Au (No. 225) | DFT (PBEsol) | electron-phonon coupling strength λ: 0.168 | 300 K electron mean free path: 36.20 nm; vs experiment: electron–phonon coupling constant 0.13 (femtosecond pump-probe reflectivity)
AgNb₅ (No. 65), -3% [100] uniaxial strain | MACE-MPA-0 (machine-learned potential) | lowest optical phonon frequency at Γ (imaginary shown as negative): 76.19 cm^-1
CsRbTe (F-43m) | AFQMC | cohesive energy per atom: 2.509 eV/atom
Fe₅MnP (No. 123) | DFT (PBEsol) (remark: doubtful) | total magnetic moment per atom: 0.67 Bohr magnetons per atom
VSb₂ (No. 140), under biaxial strain of -3% in the (110) plane | HSE06 hybrid DFT | mean atomic volume: 18.7 Å³ per atom; vs experiment: unstrained VSb2 (I4/mcm): volume 20.18 Å³/atom (293 K, diffraction)
Ag₃Rb₂FrSb₂ (No. 166) | r2SCAN meta-GGA | enthalpy of formation: -0.43 eV/atom
VCaO₃ (No. 161), lattice parameters set to CaNbO₃ values | HSE12 | maximum local spin moment: 0.826 μ_B
pyrochlore Lu2V2O7 (Fd-3m), +2.4% uniaxial strain along [110] | DFT (PBEsol) | lowest optical phonon frequency at Γ (imaginary shown as negative): -319.3 cm^-1
TaVC (No. 11), lattice parameters set to TiTaC values | vdW-DF2 | mean density of states in a window of roughly ±0.2 eV centred on EF: 0.503 states/eV per atom
Cd₂SrCs₂S₄ (No. 12) | r2SCAN meta-GGA | theoretical density: 4.245 g/cm³ | mean nearest-neighbour (NN) spacing: 2.815 angstrom | lattice parameter a: 16.41 angstrom | b-axis length: 4.318 angstrom | c: 8.243 angstrom | ∠(a, c) of the conventional cell: 108.9 degrees
CuPt-ordered GaP₀.₅As₀.₅ | PET-MAD-S 1.6+D3(BJ) (machine-learned potential) | enthalpy of formation: -0.47 eV/atom
Zr₄CN₂ (No. 119) | SOGGA | enthalpy of formation: -1.41 eV/atom
MgP₂O₆ (No. 12) | r²SCAN+D3(BJ) | enthalpy of formation: -2.37 eV/atom
SrBaSbF (No. 129) | DFT (PBEsol) | enthalpy of formation: -1.99 eV/atom
Cs2MgI2Cl2 (I4/mmm) | HSE06 hybrid DFT (remark: doubtful) | harmonic average of the effective mass of holes over crystal directions: 1.089 m_e
Ni₃W (No. 221) | HSE06 hybrid DFT | mean density of states in a window of roughly ±0.2 eV centred on EF: 0.484 states/eV per atom | spin polarization near the Fermi level: 90.96 % | maximum local spin moment: 0.852 μ_B
Nb₂Ti₂C₃ (No. 139), lattice parameters set to Ti₂W₂C₃ values | DFT (PBEsol) | mean density of states in a window of roughly ±0.2 eV centred on EF: 0.546 states/eV per atom
ScGe2SbSeS4 (Cm) | r²SCAN+rVV10 (remark: doubtful: the cell and its end members may not have kept one structure) | energy relative to the composition-weighted average of ScGe₂SbSe₅ and ScGe₂SbS₅ in their Cm forms: 6.238 meV per atom
NiCo₂Mo₃ (No. 187) | DFT (PBEsol) | lowest optical phonon frequency at Γ (imaginary shown as negative): 74.02 cm^-1
LiNbO3-type SnZnO₃, +2.25% [0001] uniaxial strain | r2SCAN meta-GGA | static dielectric constant: 16.2
NH₄At (No. 44) | N12 | static dielectric constant: 10.9
MoWTiTa (No. 99) | DFT (PBEsol) | enthalpy of formation: -0.06 eV/atom
ordered PbS₀.₂Te₀.₈ (No. 12) | DFT (PBEsol) | calculated band gap: 0.53 eV
GaIn₃NAs₃ (No. 38) | HSE06 hybrid DFT | calculated band gap: 0.00 eV
Pb₂SnS₂I₂ (No. 12) | r2SCAN meta-GGA | mean atomic volume: 34.7 Å³ per atom
PtSn₂Te₆ (No. 164) | rev-vdW-DF2 | bulk elastic modulus: 44 GPa
Tl3AsSe3 (R3m), at 1.5 GPa | HSE03 | calculated Eg (direct): 0.859 eV; vs experiment: Tl3AsSe3 (R3m) at ambient pressure: band gap 1.3 eV
Sn₂TiHfC₄ (No. 156), -3% (11-20) biaxial strain, out-of-plane dimension fixed | r2SCAN meta-GGA (remark: without LO-TO splitting) | highest phonon wavenumber at q = 0 (without LO–TO splitting): 787 cm^-1
LaHfNbO6 (P-31c), -1% biaxial strain in the (0001) plane | HSE12+SOC | calculated Eg (direct): 5.909 eV
Sr3Y2O6 (I4/mmm) | SevenNet-0 (machine-learned potential) | enthalpy of formation: -2.99 eV/atom
AlTaTiC (No. 187) | WC | mean density of states in a window of roughly ±0.2 eV centred on EF: 0.350 states/eV per atom
Mg₂Na₂PSb (No. 99) | DFT (PBEsol) | conduction-band effective mass: 0.21 m_e